* antifluorite Li2Se [Fm-3m]: DFT (PBEsol) cell volume per atom 18 Å^3/atom; vs observed: volume = 18.05 Å³/atom (diffraction)
* Cr3Si [Fm-3m]: DFT (PBE) (remark: doubtful) cell volume per atom 12 Å^3/atom; vs observed: Cr3Si (Pm-3n): volume = 11.81 Å³/atom (diffraction)
* Al3In2P3As2 [R3m, #160], +0.8% isotropic strain within the (0001) plane: DFT (PBEsol) cell volume per atom 24 Å^3/atom
* Zr2Ni [I4/mcm], at 6 GPa: EAM (force field) cell volume per atom 17 Å^3/atom; vs observed: Zr2Ni (I4/mcm) at ambient pressure: volume = 18.47 Å³/atom (diffraction)
* ZnCoZr6 [Pm-3, #200]: SevenNet-0 (machine-learned potential) cell volume per atom 20 Å^3/atom
* WNbO5 [I4mm, #107]: SevenNet-l3i5 (machine-learned potential) cell volume per atom 19 Å^3/atom
* GeSn2C3 [P3m1, #156], pressurized to 4 GPa: DFT-LDA cell volume per atom 14 Å^3/atom
* GeTi3O8 [C2/m, #12]: rigid-ion Morse (force field) cell volume per atom 10 Å^3/atom
* 4H-germanium [P6_3/mmc, #194]: r2SCAN+rVV10 cell volume per atom 23 Å^3/atom; vs observed: Ge (Fd-3m): volume = 22.64 Å³/atom (298 K, diffraction)
* AuYO2 [P3m1]: MACE-MPA-0 (machine-learned potential) (remark: doubtful) cell volume per atom 17 Å^3/atom
* V [Im-3m], at 2.5 GPa: PET-MAD-S 1.6 (machine-learned potential) cell volume per atom 13 Å^3/atom; vs observed: V (Im-3m) at ambient pressure: volume = 13.86 Å³/atom (diffraction)
* rock salt lithium bromide [Fm-3m, #225], pressurized to 6 GPa: PET-MAD-S 1.6 (machine-learned potential) cell volume per atom 18 Å^3/atom; vs observed: LiBr (Fm-3m) at ambient pressure: volume = 20.81 Å³/atom (diffraction)
* Nb2TaZrN4 [P3m1, #156], +2.4% isotropic strain within the (0001) plane: DFT (r2SCAN) cell volume per atom 11 Å^3/atom
* titanium dioxide [P4_2/nmc, #137], pressurized to 8 GPa: PET-MAD-S 1.6 (machine-learned potential) cell volume per atom 9 Å^3/atom; vs observed: TiO2 (P42/mnm) at ambient pressure: volume = 10.41 Å³/atom (diffraction)
* tin disulfide [I-42d, #122], +2.4% isotropic strain within the (001) plane: WC cell volume per atom 28 Å^3/atom
* ordered Sn0.25Si0.75O2 [C2/m, #12], -0.5% isotropic strain within the (100) plane: rigid-ion Morse (force field) cell volume per atom 9 Å^3/atom